r²SCAN with independent particles and HSE06's gap, where absorption reaches 1 per μm predicts that pyrite-type osmium ditelluride (on the HSE06 structure) (remark: by direct transitions alone, 0.22 eV above the indirect gap) has a computed Eg^opt of 0.78 eV.

G0W0 and the Wannier-Mott model, for the lowest exciton, which may be dark or indirect gives defect chalcopyrite zinc thiogallate [I4̄] (on the r2SCAN structure) (remark: with the binding by the Wannier–Mott model) a computed Eg^opt of 3.92 eV.

G0W0 and the Wannier-Mott model, for the lowest exciton, which may be dark or indirect predicts that Ga₄GePb₄S₁₂ [P4̄2₁c] (on the r2SCAN structure) (remark: with the binding by the Wannier–Mott model) has a computed Eg^opt of 3.21 eV. Measurements on it find a band gap of 2.35 eV (optical spectrum).

r²SCAN with independent particles and HSE06's gap, where absorption reaches 1 per μm predicts that Bi₂O₆Sr [P3̄1m] (on the r2SCAN structure) (remark: by direct transitions alone, 0.25 eV above the indirect gap) has a computed Eg^opt of 3.02 eV. Experimentally, it has an optical gap of 1.93 eV (diffuse reflectance).

r²SCAN+rVV10 with independent particles and HSE06's gap, where absorption reaches 1 per μm gives CdEuGeSe₄ [Ama2] (on the r2SCAN+rVV10 structure) a computed Eg^opt of 1.67 eV. In experiments on it, the band gap is 2.25 eV (orthorhombic).

G0W0 and the Wannier-Mott model, for the lowest exciton, which may be dark or indirect predicts that orthorhombic lithium thioindate (on the r2SCAN structure) (remark: with the binding by the Wannier–Mott model) has a computed Eg^opt of 3.75 eV. Measurements on it find a band gap of 3.59 eV (298 K).

r²SCAN with independent particles and HSE06's gap, where absorption reaches 1 per μm predicts that normal spinel magnesium aluminate (on the r2SCAN structure) has a computed Eg^opt of 7.19 eV.

r²SCAN with independent particles and G0W0's gap, where absorption reaches 1 per μm gives inverse perovskite lithium barium fluoride (on the r2SCAN structure) a computed Eg^opt of 11.71 eV. When LiBaF3 (Pm-3m) is measured, the band gap is 9.8 eV.

G0W0 and the Wannier-Mott model, for the lowest exciton, which may be dark or indirect gives Th3P4-type zirconium(IV) nitride (on the r2SCAN structure) (remark: with the binding by the Wannier–Mott model) a computed Eg^opt of 1.45 eV. Experimentally, Zr3N4 (I-43d) has a band gap of 1.6 eV (cubic Th3P4 type, direct; spectroscopy combined with theory, soft X-ray spectroscopy).

r²SCAN+rVV10 with independent particles and HSE06's gap, where absorption reaches 1 per μm predicts that CsYZnSe3 [Cmcm] (on the r2SCAN+rVV10 structure) (remark: by direct transitions alone, 0.15 eV above the indirect gap) has a computed Eg^opt of 3.20 eV. As measured, it has a band gap of 2.29 eV ((001) face, optical).

r²SCAN+rVV10 with independent particles and HSE06's gap, where absorption reaches 1 per μm gives CsBiGeS4 [P21/c] (on the r2SCAN+rVV10 structure) (remark: by direct transitions alone, 0.32 eV above the indirect gap) a computed Eg^opt of 2.90 eV. In experiments on CsBiGeS4 (monoclinic), the band gap is 2.28 eV.

G0W0 and the Bethe-Salpeter equation, for the lowest exciton, which may be dark or indirect predicts that delta-cesium lead triiodide [Pnma] (on the r2SCAN+rVV10 structure) has a computed Eg^opt of 3.58 eV.

r²SCAN with independent particles and HSE06's gap, where absorption reaches 1 per μm gives NaAsS2 [P21/c] (on the r2SCAN structure) a computed Eg^opt of 2.23 eV. In the lab, it shows a band gap of 2.23 eV.

r²SCAN+U+rVV10 with independent particles and HSE06's gap, where absorption reaches 1 per μm predicts that vanadyl molybdate (VMoO₅) [P4/n] (on the r2SCAN+U+rVV10 structure) has a computed Eg^opt of 3.24 eV. In experiments on it, the optical gap is 0.9 eV (direct allowed plot, lower of two edges, photoacoustic spectroscopy).

r²SCAN+U with independent particles and HSE06's gap, where absorption reaches 1 per μm predicts that A-type cerium sesquioxide (on the r2SCAN+U structure) has a computed Eg^opt of 2.99 eV. As measured, Ce2O3 (P-3m1) has a band gap of 2.4 eV (optical measurement).

r²SCAN with independent particles and HSE06's gap, where absorption reaches 1 per μm predicts that zinc monoarsenide (ZnAs) [Pbca] (on the r2SCAN structure) (remark: by direct transitions alone, 0.50 eV above the indirect gap) has a computed Eg^opt of 1.40 eV. Measurements on ZnAs (Pbca) find a band gap of 0.9 eV (diffuse reflectance).

r²SCAN with independent particles and HSE06's gap, where absorption reaches 1 per μm predicts that cubic scandia (on the r2SCAN structure) has a computed Eg^opt of 6.26 eV. In experiments on Sc2O3 (Ia-3), the band gap is 6.0 eV (approximate).

r²SCAN with independent particles and HSE06's gap, where absorption reaches 1 per μm predicts that tetragonal potassium azide [I4/mcm] (on the r2SCAN structure) has a computed Eg^opt of 5.88 eV.

r²SCAN+U with independent particles and HSE06's gap, where absorption reaches 1 per μm gives spinel manganese ferrite (on the r2SCAN+U structure) a computed Eg^opt of 2.20 eV. As measured, MnFe2O4 (Fd-3m) has a band gap of 1.5 eV (nanostructure, 6 nm, diffuse reflectance).

r²SCAN+rVV10 with independent particles and HSE06's gap, where absorption reaches 1 per μm predicts that AsKSe₂ [Cc] (on the r2SCAN+rVV10 structure) (remark: by direct transitions alone, 0.12 eV above the indirect gap) has a computed Eg^opt of 2.42 eV.

r²SCAN with independent particles and HSE06's gap, where absorption reaches 1 per μm predicts that lithium iodate (LiIO₃) [P6₃] (on the r2SCAN structure) (remark: by direct transitions alone, 0.08 eV above the indirect gap) has a computed Eg^opt of 5.33 eV. Experiment gives it a band gap of 4.37 eV (298 K).

r²SCAN+rVV10 with independent particles and HSE06's gap, where absorption reaches 1 per μm predicts that demicheleite-(Br) (bismuth sulfobromide) (on the r2SCAN+rVV10 structure) (remark: by direct transitions alone, 0.16 eV above the indirect gap) has a computed Eg^opt of 2.83 eV. Measurements on BiSBr (Pnma) find an optical gap of 1.96 eV (optical absorption).

r²SCAN with independent particles and HSE06's gap, where absorption reaches 1 per μm gives ZnSb2O6 [P42/mnm] (on the r2SCAN structure) a computed Eg^opt of 3.55 eV. Experiment gives it a band gap of 3.31 eV (single crystal, 295 K, UV-vis absorption edge).

r²SCAN+rVV10 with independent particles and r²SCAN+rVV10's gap, where absorption reaches 1 per μm gives indium(I) bromide (InBr) [Cmcm] (on the r2SCAN+rVV10 structure) (remark: by direct transitions alone, 0.48 eV above the indirect gap) a computed Eg^opt of 1.46 eV. As measured, it has a band gap of 2.13 eV (single crystal, 2 K, wavelength-modulated absorption).